Calculated properties

rev-vdW-DF2 gives CsMgI3 (I4/mcm) (remark: the crystal is unstable) an energy to give off solid I of 1.52 eV per I atom.

DFT-r2SCAN predicts that Pb5CuF12 (Amm2) has a density of 7.78 g/cm³, an energy above competing phases of 8 meV/atom and a cohesive energy of 4.02 eV/atom.

DFT-r2SCAN predicts that orthorhombic CuFe$_{2}$Na$_{3}$As$_{3}$ (Cmme, #67) has a density of 4.60 g/cm³, an energy above competing phases of -27 meV/atom and a cohesive energy of 3.21 eV/atom.

DFT-r2SCAN gives tetragonal Th$_{2}$MnGeO$_{3}$ (P4/nmm, #129) a density of 9.27 g/cm³, a cohesive energy of 6.83 eV/atom and a states at Fermi level of 0.019 per eV per atom.

DFT-HSE06 predicts that rhombohedral LuTeI (R3m, #160) has a computed least direct gap of 3.17 eV.

DFT-r2SCAN predicts that cubic yttrium platinum antimonide (F$\bar{4}$3m, #216) has a shear modulus of 53 GPa and a Young's modulus of 136 GPa.

DFT-HSE06 predicts that 2H-TaLiS$_{2}$ (P6$_{3}$/mmc, #194) has a computed band gap of 1.26 eV.

DFT-PBE predicts that hexagonal zirconium monoxide (P$\bar{6}$2m, #189) has an energy of formation of -2.65 eV/atom.

DFT-PBE gives tetragonal Bi$_{3}$Mg$_{4}$Cs (P4/mmm, #123) a density of 5.13 g/cm³ and a cohesive energy of 2.17 eV/atom.

G0W0 with the Bethe-Salpeter equation (from r²SCAN) gives monoclinic BaS$_{4}$O$_{13}$ (C2/c, #15) a computed optical gap by G0W0 and the Bethe-Salpeter equation of 6.39 eV, an energy of the lowest direct exciton by G0W0 and the Bethe-Salpeter equation of 6.39 eV and a computed binding energy of the exciton that the optical gap counts of 2.70 eV.

HSE06 with spin-orbit coupling predicts that hexagonal CuKSe (P6$_{3}$/mmc, #194) has a computed band gap of 1.30 eV.

DFT-r2SCAN gives rhombohedral rubidium hexafluorobismuthate (R$\bar{3}$, #148) a volume of 16.7 Å³/atom. In experiments on RbBiF6 (R-3), the volume is 16.93 Å³/atom (diffraction).

r²SCAN+U predicts that orthorhombic Mn$_{3}$Ba$_{4}$O$_{10}$ (Cmce, #64) has an energy of formation of -2.61 eV/atom.

r²SCAN+rVV10 predicts that monoclinic MnCuCl$_{4}$ (P2$_{1}$/c, #14) has a largest atomic moment of 4.30 μB, a magnetisation of 0.00 T and a lead of parallel spins over the best other order of -57.4 meV per magnetic atom.

r²SCAN+U gives Zn2Ni3TeO8 (R-3m) a net moment of 0.00 μB/atom.

DFT-r2SCAN gives orthorhombic Na$_{2}$BN$_{2}$ (Immm, #71) a net moment of 0.00 μB/atom.

DFT-PBE predicts that kalsilite (KAlSiO4) (P63) has a net moment of 0.00 μB/atom.

PBEsol+DMFT at 600 K with a fixed double counting gives MAB phase manganese aluminum boride (double counting: fixed, kelvin: 600) a magnetic ions' share of the states at the poorer edge of the gap by DMFT, taken as 0 if there is no gap or a wide band sets it of 0.0 % and a mean lasting moment of the Mn atoms by DMFT of 0.8 μB.

DFT-r2SCAN gives CaCoIr2Si2 (Cmmm) a density of 9.81 g/cm³, an energy above competing phases of 123 meV/atom, a cohesive energy of 5.79 eV/atom and a states at Fermi level of 0.42 per eV per atom.

r²SCANh predicts that trigonal silver hexathiohypodiphosphate (P$\bar{3}$1m, #162) has an energy of formation of -0.26 eV/atom.

r²SCAN+rVV10 gives tetragonal Fr$_{2}$GeTe$_{5}$ (I4/mcm, #140) (without spin polarization) an energy of formation of -0.57 eV/atom.

r²SCAN+rVV10 predicts that BaMgSnS4 (Ama2) has a density of 3.54 g/cm³, an energy above competing phases of 22 meV/atom and a cohesive energy of 4.27 eV/atom.

DFT-r2SCAN gives tetragonal BiBF$_{6}$ (P$\bar{4}$2m, #111) a net moment of 0.00 μB/atom.

DFT-HSE06 predicts that orthorhombic MnLi$_{2}$TeSe (I2$_{1}$2$_{1}$2$_{1}$, #24) has a computed least direct gap of 3.21 eV.

AFQMC on cohesion (with the RPA's size correction) gives double perovskite MgPb$_{2}$TeO$_{6}$ (R$\bar{3}$, #148) a cohesive energy by AFQMC of 4.34 eV per atom and a share of the cohesive energy that comes from correlation of 55 %.

DFT-HSE06 predicts that monoclinic EuBaSi$_{2}$O$_{6}$ (P2$_{1}$, #4) has a computed least direct gap of 2.60 eV.

r²SCAN with independent particles and HSE06's gap, at long wavelengths predicts that LaBO3 (Pnma) (gap: HSE06, wavelength: 589, thickness: 500) has a long-wave refractive index by independent particles of 1.83 and a long-wave birefringence by independent particles of 0.070. Measurements on it find a refractive index of 1.8 (powder, at 589 nm, least principal value, grain immersion in white light).

DFT-PBE gives trigonal Ga$_{2}$Ni$_{3}$Hf (P$\bar{3}$m1, #164) a volume of 13.6 Å³/atom.

the learned potential PET-MAD, at its own relaxed structure and not DFT's gives La2Pt5Al3 (Ibam) a volume in a learned potential, at its own relaxed structure of 19.29 Å³ per atom, a formation energy in a learned potential, at its own relaxed structures of -1.158 eV per atom and an energy above rivals in a learned potential, at its own relaxed structures of 60 meV per atom.

DFT-r2SCAN predicts that monoclinic MoCuKS$_{4}$ (C2, #5) has a computed band gap of 1.19 eV.

r²SCAN+D4 predicts that orthorhombic cadmium hydroxide (Imm2, #44) has a density of 4.84 g/cm³ and an energy above competing phases of 77 meV/atom. Measurements on Cd(OH)2 (hexagonal, P-3m1) find a density of 4.79 g/cm³.

rev-vdW-DF2 gives monoclinic Tl$_{4}$SI$_{2}$ (C2/m, #12) an energy of formation of -0.48 eV/atom.